Computed values

In the lab, NO2 (P21/c) at ambient pressure shows a volume of 13.54 Å³/atom (228 K, diffraction). rVV10 predicts that NO2 (P-1) (at 2 GPa) has an average volume per atom of 12 Å3/atom.

hybrid DFT (HSE06) predicts that Co2ZrLaGe2 (P-3m1) has a formation energy of -0.5 eV/atom.

GFN1-xTB (tight binding) predicts that ordered Ga0.6Al0.4P (I-4m2) has an average volume per atom of 22 Å3/atom.

DFT (r2SCAN) predicts that MgCd2Zn2O5 (R3m) (-2% biaxial strain in the (10-10) plane) has a lowest zone-center optical phonon frequency (negative if imaginary) of 24.98 cm⁻¹.

DFT (PBEsol) gives ZrTi2CdIn2 (I4/mmm) (on the lattice of ZrTi2ZnIn2) a lowest zone-center optical phonon frequency (negative if imaginary) of 85.03 cm⁻¹.

DFT (r2SCAN) predicts that monoclinic copper germanium sulfide (+1% isotropic strain within the (010) plane) (remark: without LO-TO splitting) has a highest-frequency Γ mode without LO–TO splitting of 391 cm⁻¹.

DFT (r2SCAN) gives Al6Cu2RhPt3 (I4mm) (under biaxial strain of +2% in the (001) plane, other dimensions fixed) a density of states N(E) averaged over approximately EF ± 0.4 eV of 0.333 states/eV per atom, a total energy per atom referenced to zero strain of 11.91 meV/atom and a ⟨σ∥⟩ (tension positive) of 6.732 GPa.

vdW-DF3-opt1 gives Zn4SSeTe2 (I-42m) a theoretical energy gap of 0.9 eV.

DFT (PBEsol) gives silver tetrathiophosphate (Ag3PS4) (P-43m) (+0.5% isotropic strain within the (111) plane) a lowest zone-center optical phonon frequency (negative if imaginary) of 14.02 cm⁻¹.

WC predicts that PtRuMoTa (Pmmm) has an average volume per atom of 15 Å3/atom.

DFT (PBEsol) predicts that CdMgSSe (P3m1) (under biaxial strain of +3% in the (0001) plane, other dimensions fixed) has a lowest zone-center optical phonon frequency (negative if imaginary) of 29.11 cm⁻¹.

PBEsol+DMFT gives SnAlMn (I4mm) a maximum long-time d-shell magnetic moment in the paramagnetic phase of 0.507 μ_B and a largest instantaneous d-shell magnetic moment of 1.957 μ_B.

r²SCAN+SOC predicts that GeSi8C (R3m) (on the lattice of SnSi8C) has a density of states N(E) averaged over approximately EF ± 0.2 eV of 0.036 states/eV per atom.

r²SCAN+SOC gives NbInPb (Cmcm) a density of states N(E) averaged over approximately EF ± 0.2 eV of 0.333 states/eV per atom.

TASK gives BF2 (P2_1/c) (external pressure of 1 GPa) a theoretical energy gap of 6.6 eV.

PET-OMat-S (machine-learned potential) predicts that TbNaO2 (I4_1/amd) (+0.5% isotropic strain within the (001) plane) has an average volume per atom of 14 Å3/atom.

PET-OMat-S (machine-learned potential) gives AlAgIrNb (F-43m) a Voigt–Reuss–Hill shear modulus of 20.68 GPa, a Hill-averaged Young's modulus of 59.78 GPa, a stiffness matrix element C11 of 187.2 GPa, a stiffness matrix element C12 of 178.3 GPa, a stiffness matrix element C44 of 49.62 GPa and a Poisson's ratio νH in the Hill approximation of 0.445.

DFT (r2SCAN) gives Al3AsSb2 (Imm2) (at 6 GPa) a theoretical smallest direct gap of 1.253 eV.

hybrid DFT (HSE06) gives CuLaY (Cmcm) a lowest zone-center optical phonon frequency (negative if imaginary) of 54.91 cm⁻¹.

GAM gives MnHgBeTe3 (Imm2) (remark: not the ground state) a lowest zone-center optical phonon frequency (negative if imaginary) of 29.21 cm⁻¹.

PBEsol+D3(BJ) gives In3BN2As2 (Cm) a theoretical energy gap of 0.0 eV.

DFT (PBEsol) gives AlGaMgSeSTe2 (P1) (under biaxial strain of +1.5% in the (010) plane, other dimensions fixed) a theoretical energy gap of 1.7 eV.

DFT (r2SCAN) gives Sc3LuS4F4 (I4mm) an orientationally averaged effective hole mass (harmonic average) of 0.520 m₀, a highest Γ-point phonon frequency of the simulation cell of 430.0 cm⁻¹ and an energy relative to the composition-weighted average of ScSF and LuSF in their P4/nmm forms of 9.521 meV/atom.

r²SCAN-L predicts that Hg3S2Te (P3m1) has a formation energy of -0.1 eV/atom.